{"formula": "CoNiPt2", "sg": "Cmmm, orthorhombic", "case": "(010) plane strained biaxially by +1%", "xc": "DFT (PBEsol)", "volume per atom [Å^3/atom]": 13}
{"formula": "Ge5Si11", "sg": "Pm, monoclinic", "case": "(001) plane strained biaxially by +0.5%", "xc": "GLLB-SC", "computed Eg^dir [eV]": 0.974}
{"formula": "CoNiSi4", "sg": "Imma", "xc": "DFT (PBE)", "E_f [eV/atom]": -0.4}
{"formula": "C2SiTa", "sg": "P3m1, trigonal", "case": "uniaxial [11-20] strain of -1.5%", "xc": "DFT-LDA", "computed band gap Eg [eV]": 0.0}
{"formula": "Cu8NiPt3", "sg": "Pmmm, orthorhombic", "xc": "DFT (PBEsol)", "volume per atom [Å^3/atom]": 12}
{"formula": "HfO4Ti", "sg": "P-4m2, tetragonal", "case": "under 12 GPa pressure", "xc": "HSE06 hybrid DFT", "computed band gap Eg [eV]": 4.0, "measured": "HfO4Ti (orthorhombic, Pbcn): optical gap 3.42 eV (nanostructure, nanocrystalline sputtered film, allowed indirect transition, optical transmission)"}
{"formula": "Ba2ISb", "sg": "P4/mmm, tetragonal", "case": "(001) plane strained biaxially by +2.4%", "xc": "DFT (PBE)", "remark": "doubtful", "DOS near EF (about ±0.2 eV) [states/eV per atom]": 0.123}
{"formula": "MgZnTe2", "sg": "P-4m2", "xc": "DFT (PBEsol)", "mass per unit volume [g/cc]": 4.673, "average nearest-neighbor distance ⟨dNN⟩ [Å]": 2.681, "unit-cell parameter a [Å]": 4.401, "cell length c [Å]": 6.327, "⟨d⟩ from the Te site to its 4 NNs [Å]": 2.711}
{"formula": "Cd3STe5Zn3", "sg": "Cm, monoclinic", "case": "(001) plane strained biaxially by -1%", "xc": "GLLB-SC", "conduction-band effective mass [mₑ]": 0.12}
{"formula": "AsFeRe", "sg": "P-62m, hexagonal", "case": "under 5 GPa pressure", "xc": "DFT (PBE)", "magnetic moment [μB/atom]": 0.1}
{"formula": "SnGe3S4", "sg": "Pm", "xc": "DFT-LDA", "remark": "doubtful", "conduction-band effective mass [mₑ]": 0.24}
{"formula": "BaIn2O5Sr", "sg": "Cc, monoclinic", "case": "uniaxial [100] strain of +1.5%", "xc": "r2SCAN meta-GGA", "remark": "doubtful", "reciprocal of the direction-averaged inverse hole effective mass [mₑ]": 0.712}
{"formula": "C40 VSi2", "sg": "P6422", "xc": "r2SCAN meta-GGA", "volume per atom [Å^3/atom]": 13, "measured": "volume 12.82 Å³/atom (diffraction)"}
{"formula": "F6FeRbRh", "sg": "Imma, orthorhombic", "xc": "PBE+U", "unit-cell parameter a [Å]": 7.384, "lattice constant b [Å]": 7.443, "cell length c [Å]": 10.72}
{"formula": "3C-CGe", "case": "uniaxial [111] strain of +1.2%", "xc": "GFN1-xTB (tight binding)", "volume per atom [Å^3/atom]": 13}
{"formula": "CoNi3Si4", "sg": "Pm, monoclinic", "case": "(100) plane strained biaxially by +2%", "xc": "DFT (PBEsol)", "volume per atom [Å^3/atom]": 12}
{"formula": "rhombohedral BaTiO3", "sg": "R3m", "case": "+2% uniaxial strain along [0001]", "xc": "HSE06 hybrid DFT", "computed Eg^dir [eV]": 4.669, "measured": "unstrained BaTiO3 (P4mm): smallest direct gap 3.05 eV (298 K, optical absorption)"}
{"formula": "MoSi2-type Au2Al", "sg": "I4/mmm", "xc": "PBE+D3(BJ)-ATM", "remark": "without LO-TO splitting", "highest Γ-point phonon frequency [cm-1]": 200}
{"formula": "alpha-Mg3Sb2", "xc": "PBE0", "computed Eg^dir [eV]": 2.448}
{"formula": "AuInO2", "sg": "P3m1, trigonal", "xc": "DFT (PBE)", "DOS near EF (about ±0.2 eV) [states/eV per atom]": 0.517, "Fermi velocity averaged over the Fermi surface [10⁵ m/s]": 1.121}
{"formula": "Bi2KLiO6", "sg": "R3, rhombohedral", "case": "using the KLiNb2O6 cell parameters", "xc": "DFT (PBE)", "conduction-band effective mass [mₑ]": 0.61}
{"formula": "Chevrel-phase Mo6PbS8", "case": "(0001) plane strained biaxially by +2.4%", "xc": "DFT-LDA", "computed band gap Eg [eV]": 0.0}
{"formula": "NbO8TaV2", "sg": "Imm2, orthorhombic", "xc": "DFT (PBE)", "computed band gap Eg [eV]": 0.0}
{"formula": "O3Sn2Zn", "sg": "C2/m, monoclinic", "case": "(001) plane strained biaxially by +2%", "xc": "r2SCAN meta-GGA", "maximum first-shell bond length around tin [Å]": 2.219, "out-of-plane strain ε⊥ for the (001) orientation [%]": -0.223}